Simulation summary

SiSn (space group Cm) / PBE / volume per atom 27.8 Å³/atom
CdNi2S2O10 (space group Fddd) / PBE+U / unit-cell edge length a 7.494 Å / cell parameter along the b axis 12.13 Å / length of lattice vector c 14.88 Å
fcc Ir (space group Fm-3m) / LDA / bulk modulus 407 GPa [measured: bulk modulus = 362 GPa]
CaMgPt3O8 (space group R3m) / LDA / calculated band gap Eg 1.36 eV
BaSrTi2O6 (space group P4/mmm), -0.75% biaxial strain in the (100) plane / PBEsol (remark: doubtful) / reciprocal of the direction-averaged inverse hole effective mass 1.143 m_0
InGa2AlO6 (space group Cm), -1.6% biaxial strain in the (001) plane / PBE / average electron effective mass 0.27 m_0
Ge2ZrSnO6 (space group P4/mmm) / HSE06@PBE / calculated smallest direct gap 3.012 eV
InGaAl2O6 (space group R32), R32 order with 0% unlike pairs / PBE (remark: doubtful: it includes the strain energy of another functional's geometry) / energy relative to the R3 ordering 1.257 meV/atom
Sn4Ge2Se3Te3 (space group P2/m) / LDA / lowest Γ-point phonon frequency excluding acoustic modes (imaginary reported as negative) -81.51 cm^-1
Pt4Bi7Sb (space group R3) / SevenNet-l3i5 (machine-learned potential) / volume per atom 26.2 Å³/atom
ScGaN2 (space group P3m1), +1.5% biaxial strain in the (11-20) plane / LDA / E(ε) − E(0) 4.365 meV/atom / direction-averaged in-plane stress σip (positive for tension) 3.796 GPa
Cu2ZnGeSe4 (space group I-4), -2.25% biaxial strain in the (001) plane / PET-OMat-S+D3(BJ) (machine-learned potential) / E(ε) − E(0) 5.152 meV/atom / direction-averaged in-plane stress σip (positive for tension) -1.732 GPa
ScAsSe2Te, free-standing 2D crystal, on the lattice of ScSbSe2Te / PBEsol (remark: without LO-TO splitting) / highest Γ-point phonon frequency 258 cm^-1
SnGeC3 (space group R3m) / LDA / enthalpy of formation 1.04 eV atom⁻¹
HgZn7SeTe7 (space group Pm) / r2SCAN / volume per atom 28.6 Å³/atom
CrNbO4 (space group Cmmm), +2.25% uniaxial strain along [010] / PBEsol / total magnetic moment per atom 0.50 Bohr magnetons per atom
YAgOSe (space group I4_1md) / SevenNet-0 (machine-learned potential) / enthalpy of formation -1.50 eV atom⁻¹
WC-type NbN (space group P-6m2) / PBE / volume per atom 10.9 Å³/atom [measured: volume = 10.44 Å³/atom (diffraction)]
LaAg2 (space group P6/mmm), on the lattice of LaZn2 / LDA / calculated band gap Eg 0.00 eV
YLuO3 (space group R32), -1% biaxial strain in the (11-20) plane / PBE / unit-cell edge length a 5.715 Å / length of lattice vector c 14.96 Å / density 7.280 g/cm^3 / mean nearest-neighbour (NN) spacing 2.213 Å / smallest first-neighbour distance of oxygen 2.203 Å / longest O–X distance (X = first-shell neighbor) 2.367 Å
21R-SiC (space group R3m) / AM05 / volume per atom 10.4 Å³/atom [measured: SiC (P3m1): volume = 10.34 Å³/atom (diffraction)]
Cd4S2SeTe (space group Pm) / PBEsol (remark: without LO-TO splitting) / highest Γ-point phonon frequency 268 cm^-1
CaSrZr2O6 (space group P4/mmm), at 3 GPa / PBE / unit-cell edge length a 4.131 Å / length of lattice vector c 8.260 Å / density 4.785 g/cm^3 / mean nearest-neighbour (NN) spacing 2.230 Å / avg. NN distance at the Zr site (6 neighbors) 2.065 Å
TiTaW (space group Imma), -3.6% uniaxial strain along [001] / SevenNet-l3i5 (machine-learned potential) / E(ε) − E(0) 9.689 meV/atom / uniaxial stress (+ tensile, − compressive) -5.145 GPa
ScInAl2O6 (space group R3), +2% biaxial strain in the (11-20) plane / RPBE / E(ε) − E(0) 7.278 meV/atom / direction-averaged in-plane stress σip (positive for tension) 5.375 GPa
La3YFe4O12 (space group Im-3m) / PBEsol / total magnetic moment per atom 0.59 Bohr magnetons per atom
HfTi2NiSi4 (space group Pm) / PBE (remark: doubtful: it includes the strain energy of another functional's geometry) / enthalpy of formation -0.55 eV atom⁻¹
TiAl3N4 (space group P-43m) / rVV10 / density of states N(E) averaged over approximately EF ± 0.2 eV 0.520 states/eV per atom / highest spin magnetic moment among all atomic sites 0.481 Bohr magnetons
BaSc2HfO6 (space group P4/mmm) / HSE06 / calculated band gap Eg 2.85 eV
CsCl-type NbRu, on the lattice of HfRu / PBE / density of states N(E) averaged over approximately EF ± 0.2 eV 1.634 states/eV per atom / Fermi-surface average of vF 3.118 10⁵ m/s
SrPbTi2O6 (space group P4/mmm) / r2SCAN / enthalpy of formation -2.99 eV atom⁻¹
SnSiGe2 (space group R3m) / PBEsol / unit-cell edge length a 4.117 Å / length of lattice vector c 40.50 Å / density 4.895 g/cm^3 / mean nearest-neighbour (NN) spacing 2.476 Å / smallest first-neighbour distance of germanium 2.389 Å / longest Ge–X distance (X = first-shell neighbor) 2.648 Å